Calculations on PtNi₂ (space group P2/m, no. 10) ((001) biaxial strain, ε∥ = +1.5%, ε⊥ = 0) with PBEsol yield an average nearest-neighbor distance ⟨dNN⟩ of 2.533 angstrom, a d_min(Ni–first shell) of 2.521 angstrom and a longest Ni bond length in the first coordination shell of 2.763 angstrom. With PW91, we obtain for EuCdZnP₂ (space group P3m1, no. 156) ((112̄0) biaxial strain, ε = -3%) (remark: doubtful) a D(E) averaged from about 0.2 eV below to about 0.2 eV above EF of 0.285 states/eV per atom and a spin polarization near EF of 81.57 %. With PBEsol, we obtain for Sn2CGe (space group Pmn21) (at 1 GPa) a longest Ge bond length in the first coordination shell of 2.620 angstrom and a volume strain εV of -1.246 %. With PBE, we obtain for silver indium diselenide (space group P3m1, no. 156) (remark: doubtful) a ⟨vF⟩ of 2.376 10⁵ m/s. With LDA, we obtain for Si2CGe (space group P3m1) (at 4 GPa) a mean atomic volume of 13 A^3/atom. With PBEsol+D4, we obtain for a sheet of AuHO2 a wavenumber of the lowest-lying optical phonon at the Brillouin zone centre (negative if imaginary) of 223.0 cm^-1. Calculations on Zn₂NiO₃ (space group P3̄m1, no. 164) ((0001) biaxial strain, ε = -3%) with r2SCAN+rVV10 yield a maximum site-projected spin moment of 1.622 μB, an E(ε) − E(0) of 18.96 meV atom⁻¹ and a half-trace of the in-plane stress tensor (compression negative) of -11.05 GPa. With LDA, we obtain for a sheet of ZrPI (+2% biaxial strain in its plane) an effective mass of electrons of 0.59 m₀. With PBE, we obtain for LaPd₂As₂ (space group P4/mmm, no. 123) (remark: without LO-TO splitting) an ω_max(Γ) of 196 cm^-1. With PET-OMAD-S (machine-learned potential), we obtain for ZrTaGe2 (space group Pmm2) a mean atomic volume of 18 A^3/atom. Calculations on Li₂AuBi (space group Fm3̄m, no. 225) with PBE yield a mean atomic volume of 19 A^3/atom. Experiment gives Li2AuBi (F-43m) a volume of 18.38 Å³/atom (diffraction). Calculations on WReSe₄ (space group P6̄m2, no. 187) (at a pressure of 2 GPa) with PBE+D3(BJ) yield a D(E) averaged from about 0.2 eV below to about 0.2 eV above EF of 0.527 states/eV per atom and a maximum site-projected spin moment of 0.000 μB.